- In7CCl12 in R-3: r²SCAN+D4 density of states within about 0.4 eV of the Fermi level 0.172 states/eV per atom
- monoclinic ordered Ge0.25Si0.75O2 in C2, pressurized to 12 GPa: HSE06@PBE calculated smallest direct gap 6.766 eV
- MnP-type PdGe in Pnma, -0.5% uniaxial strain along [100]: PBE density of states within about 0.2 eV of the Fermi level 0.278 states/eV per atom, energy relative to the unstrained cell 0.027 meV/atom, uniaxial stress, positive in tension -0.249 GPa
- defect chalcopyrite Ga2HgSe4 in I-4: r2SCAN volume 26.2 Å³/atom
- B1 CsCl, ε_[110] = +2%, uniaxial: GW (G₀W₀@PBE) calculated band gap 7.53 eV [measured: unstrained CsCl (Pm-3m): band gap = 8.2 eV]
- hexagonal Sn4Ru6YLa in P6/mmm: PBEsol magnetic moment 0.11 μB/atom
- monoclinic SrBaSb4O12 in P2/m, (001) plane strained biaxially by -0.75%: MACE-MPA-0 (machine-learned potential) energy relative to the unstrained cell 1.521 meV/atom, mean in-plane stress, positive in tension -2.055 GPa
- PbP, sheet: PBEsol electron affinity 4.71 eV
- hexagonal InN in P-6m2: SevenNet-l3i5 (machine-learned potential) volume 13.7 Å³/atom [measured: InN (P63mc): volume = 15.39 Å³/atom (diffraction)]
- Zn3SiSe in P3m1: r2SCAN density 4.940 g/cm³, mean distance to the nearest neighbour 2.443 Å, lattice constant a 4.047 Å, lattice constant c 7.185 Å, mean distance from the Zn site to its first shell of neighbours 2.966 Å
- orthorhombic TiWC2 in Pmm2: PET-MAD-S 1.6 (machine-learned potential) lowest optical phonon at the zone centre (negative if imaginary) 189.3 cm⁻¹
- Sr2TiMnO6 in P4/mmm, on the lattice of Ca2TiMnO6: WC magnetic moment 0.30 μB/atom
- cubic AlN in F-43m, +1.5% strain along the [111] axis, no transverse cell relaxation: PBE mean distance to the nearest neighbour 1.913 Å, shortest distance from Al to its first shell of neighbours 1.913 Å, longest distance from Al to its first shell of neighbours 1.926 Å
- hexagonal ordered Na0.5Li0.5Se in P-6m2: PBEsol (remark: doubtful: the gap is so narrow that the bands may be inverted) electron effective mass 0.19 m_e
- rock-salt SnTe in Fm-3m, (001) plane strained biaxially by -1%: WC volume 31.2 Å³/atom [measured: unstrained SnTe (Fm-3m): volume = 31.11 Å³/atom (diffraction)]
- monoclinic ordered Zr0.25Hf0.75O2 in P2/m: PBE hole mass (harmonic mean over directions) 2.081 m_e, shear modulus (Hill average) 98.77 GPa, Young's modulus (Hill average) 255.1 GPa, Poisson's ratio (Hill average) 0.291, longitudinal speed of sound in a polycrystal 6.440 km/s
- monoclinic PdNiSi2 in P21: r2SCAN mean distance from the Ni site to its 13 nearest neighbours 2.681 Å
- hexagonal TiCo6SiGe5 in P6mm, ε_[0001] = +0.75%, uniaxial: PBEsol volume 12.3 Å³/atom
- SnHfS4, 2D slab: r2SCAN ionization potential 6.87 eV
- Bi2MnS4, 2D slab, biaxially strained in plane by +1%: PBEsol mean distance to the nearest neighbour 2.659 Å, height between the outermost atoms 9.412 Å, shortest distance from S to its first shell of neighbours 2.607 Å, longest distance from S to its first shell of neighbours 2.697 Å
- Sr4Mn9O17 in C2: PBE+U volume 13.2 Å³/atom
- tetragonal CuNaSe in P4/nmm, ε_[110] = -2.4%, uniaxial: RPBE energy relative to the unstrained cell 1.448 meV/atom, uniaxial stress, positive in tension -0.959 GPa
- cubic Au in Fm-3m: r2SCAN density of states within about 0.2 eV of the Fermi level 0.272 states/eV per atom, mean Fermi velocity 14.20 10⁵ m/s, shear modulus (Hill average) 20.03 GPa, Young's modulus (Hill average) 57.61 GPa, elastic constant C11 169.6 GPa, elastic constant C12 146.4 GPa [measured: shear modulus = 27 GPa, Young's modulus = 78 GPa (fcc), C11 = 192.44 GPa (single crystal, 296.5 K), C12 = 157 GPa (single crystal, 298 K, adiabatic)]
- orthorhombic WTi in Cmmm, (001) plane strained biaxially by -3%: r²SCAN+rVV10 calculated band gap 0.00 eV